Computed values

With BEEF-vdW, we obtain for a (10$\bar{1}$0) slab of Sc$_4$RuZnGa$_2$ (R$\bar{3}$m) (6.7 Å film) an electron work function of 3.70 eV.
Calculations on a (11$\bar{2}$0) slab of FeCoNi$_2$ (P$\bar{3}$m1) (3.7 Å film) with DFT-HSE06 yield a magnetization M of 1.74 μB per atom.
With DFT-HSE06, we obtain for As incorporated on the P sublattice in Ta$_4$CoP (I422) (1 in 4) (remark: doubtful: it includes the strain energy of another functional's geometry) a substitution energy of 1.13 eV.
Calculations on a sheet of CuC3NH4I (P-1) (2 layers) with HISS yield a calculated bandgap of 2.39 eV.
With MACE-MPA-0 (machine-learned potential), we obtain for Co$_2$PdNi$_4$ (R$\bar{3}$m) an E$_{form}$ of 0.07 eV per atom.
With r²SCAN+D3(BJ), we obtain for Ge incorporated on the P sublattice in Ga$_4$PAs$_3$ (P$\bar{4}$m2) (1 in 4) a substitution energy of 1.59 eV.
With DFT-r2SCAN, we obtain for ScHfZr$_2$ (Pnma) an a-axis length of 5.631 Å, a lattice constant b of 5.079 Å, a lattice constant c of 13.03 Å, a mass per unit volume of 7.234 g/cm3, an average nearest-neighbor distance ⟨d$_{NN}$⟩ of 3.147 Å and a closest atom–atom distance of 3.127 Å.
Calculations on vacancy-ordered double perovskite Rb2ZrCl6 (Fm-3m) with DFT-PBEsol yield an E$_{form}$ of -2.02 eV per atom.
With HSE06@PBE, we obtain for a (11$\bar{2}$0) slab of CuPt-ordered In$_2$PAs (6.3 Å film) a calculated bandgap of 1.12 eV.
With HISS+SOC, we obtain for a (100) slab of Hg$_2$Zn$_3$S$_4$Se (I$\bar{4}$m2) (5.9 Å film) a calculated bandgap of 2.67 eV.
With DFT-HSE06, we obtain for Hg incorporated on the Mg sublattice in MgCdZn$_2$Se$_4$ (Pmm2) (1 in 4) a calculated width of the largest electronic gap close to E$_F$ of 2.006 eV and a calculated energy gap between occupied and unoccupied states of 2.006 eV.
Calculations on Pd incorporated on the Zr sublattice in ZrS (P4/nmm) (1 in 16) with HSE03 (remark: doubtful: the cells may differ in a second way, such as a distortion that only some of them made, so their differences needn't come from the stated change) yield a density of states within about 0.4 eV of the Fermi energy of 0.422 states/eV per atom.
Calculations on Pd6Al5 (Immm) with PET-OMat-S (machine-learned potential) (remark: without LO-TO splitting) yield an ω$_{max}$(Γ) of 324 cm⁻¹.
Calculations on a neutral N vacancy in CaRhN (P4$_2$/mmc) (24-atom cell) with DFT-PBEsol yield a density of states within about 0.4 eV of the Fermi energy of 0.625 states/eV per atom.
When Ni (Fm-3m) is measured, the ordered moment is 0.6 μB (for Ni, reduced to saturation at 0 K). Calculations on Ni (R$\bar{3}$m) with DFT-HSE06 (remark: doubtful: the run may have ended in a false, metastable or unconverged electronic or spin state) yield a density of states within about 0.4 eV of the Fermi energy of 0.370 states/eV per atom, a spin polarisation in the vicinity of the Fermi level of -42.56 % and a maximum atom-resolved spin moment of 1.076 μB.
Calculations on Re substituting for Nb in InNbO4 (P2/c) (1 in 4) with DFT-PBEsol yield a substitution energy of 5.01 eV.